Simulation summary

compound, space group, system, theory, remark, result, lab value
Hf2IrSi2(100) surface, "P4/mbm, No. 127", 6.2 Å film, GGA-PBEsol, -, electronic density of states near the Fermi level (within about 0.2 eV) 0.624 states/eV per atom, -
SrCoNiP2, "I-4m2, No. 119", -, HSEsol, -, electronic density of states near the Fermi level (within about 0.2 eV) 0.354 states/eV per atom; spin polarization near E_F 17.50 %; largest local spin magnetic moment μ_spin 1.418 μ_B, -
CaSn2Sb, "P4/mmm, No. 123", -, r²SCAN, -, unit cell dimension a 4.640 Å; lattice parameter c 5.026 Å, -
TiWCr2N2(110) surface, "P4mm, No. 99", 6.2 Å film, DFT-LDA, -, electronic density of states near the Fermi level (within about 0.2 eV) 0.665 states/eV per atom, -
GeS, R3m, -, GGA-PBEsol, -, unit cell dimension a 3.760 Å; lattice parameter c 9.468 Å; crystallographic density D_x 4.499 g cm⁻³; avg. NN distance r_NN 2.556 Å; shortest interatomic distance d_min 2.556 Å, "GeS (amorphous): density = 3.31 g/cm³ (red-brown form, specific gravity)"
KHO(010) surface, "P21/c, No. 14", 3.9 Å film, HSEsol, -, electron affinity χ 0.82 eV, -
In3Ga2Al2P7, "R3m, No. 160", "neutral indium-on-gallium antisite (site 2 of 2), 42-atom cell, from the pure elements", r2SCAN+D3(BJ)-ATM, doubtful: it includes the strain energy of another functional's geometry, formation energy E_f 0.16 eV, -
Zr6RhBi2, "P-62m, No. 189", "substitutional lead on the bismuth site, 1 in 6", r2SCAN+rVV10, -, substitution energy 0.43 eV, -
Al2PAs, "Pca21, No. 29", "neutral aluminum-on-arsenic antisite, 32-atom cell", r²SCAN, -, average outward breathing displacement of the defect's nearest neighbours -0.006 Å; maximum host-atom displacement Δr_max 0.322 Å, -
Y2Sc4Sn3O2, "I4/mmm, No. 139", "substitutional germanium on the tin site (8-fold site), 1 in 9", r²SCAN, -, unit cell dimension a 4.374 Å; lattice parameter c 23.94 Å; mean dopant-site bond length (CN = 8) 2.854 Å; relative variation of the volume per atom -1.419 %, -
MgZn2CdO4, "Pmmm, No. 47", -, SevenNet-0 (machine-learned potential), -, bulk modulus B 166 GPa, -
Sc2GaSn3, "I41/amd, No. 141", -, r²SCAN, -, formation enthalpy -0.49 eV atom⁻¹, -
Sc2AsPO6, "R3m, No. 160", -, rSCAN, -, cell volume per atom 14.3 Å³ per atom, -
RbAu3Se2, "P-3m1, No. 164", -, r²SCAN, -, cell volume per atom 29.6 Å³ per atom, volume = 28.17 Å³/atom (diffraction)
Ta4B3Sn, "P63/mmc, No. 194", "neutral tantalum monovacancy (3-fold site), 48-atom cell, from the pure elements", HSE, doubtful: it includes the strain energy of another functional's geometry, formation energy E_f 3.90 eV, -
GeSi8C, R3m, "Ga substituting for Si (site 1 of 8), 1 in 32", HSE12s, -, electronic density of states near the Fermi level (within about 0.4 eV) 0.070 states/eV per atom, -
LaZnSi, "P63/mmc, No. 194", "substitutional indium on the silicon site, 1 in 12", PET-OMat-S (machine-learned potential), -, substitution energy 0.94 eV, -
Sc3RhCu2, "P-3m1, No. 164", -, SevenNet-l3i5 (machine-learned potential), -, formation enthalpy -0.54 eV atom⁻¹, -
LiBa2AgP2, P-6m2, "(11-20) surface, 4.4 Å film", N12, doubtful: it includes the strain energy of another functional's geometry, surface energy σ 0.54 J/m², -
Cu2Al3, "P-3m1, No. 164", "substitutional scandium on the aluminum site (6-fold site), 1 in 27", OFR2, -, electronic density of states near the Fermi level (within about 0.4 eV) 0.300 states/eV per atom, -
RbCo3O6, -, "(010) thin film, about 13 Å thick (on the ordered crystal's own axes)", N12, -, net magnetic moment μ 0.33 μB/atom, -
Cd2Zn4STe2Se3, Cm, -, PET-OMat-S (machine-learned potential), -, formation enthalpy -0.60 eV atom⁻¹, -
Nb3AsP2, Fdd2, "(100) surface, 3.6 Å film", MGGAC, -, calculated VBM–CBM gap 0.21 eV, -
La6Ag5Al(100) surface, "Cmmm, No. 65", 7.9 Å film, r²SCAN, -, surface energy σ 0.84 J/m², -